First-principles data

Calculations on ZrTi2N3 (space group Immm) with WC yield an average volume per atom of 10 A^3/atom.
Calculations on β-NiZn (space group Pm-3m, no. 221) with PBE yield an average volume per atom of 12 A^3/atom. In experiments on it, the volume is 12.30 Å³/atom (diffraction).
Calculations on tetragonal MoGeSi (space group I4mm, no. 107) with LDA yield an average volume per atom of 14 A^3/atom.
With PBE, we obtain for w-BN (space group P63mc, no. 186) an average volume per atom of 6 A^3/atom. Experimentally, BN (F-43m) has a volume of 5.91 Å³/atom (diffraction).